compound  space group  theory  result  measured
AlCuCs2Cl5F  P-1  HSE06  calculated direct band gap 4.88 eV; calculated band gap with SOC 4.78 eV; mass density 2.61 g/cm3; E_hull (compound itself excluded from the hull) 25 meV atom⁻¹  -
V2O5  Pnma  HSE06  calculated direct band gap 3.72 eV  V2O5 (Pmmn): smallest direct gap = 2.3 eV (powder, diffuse reflectance)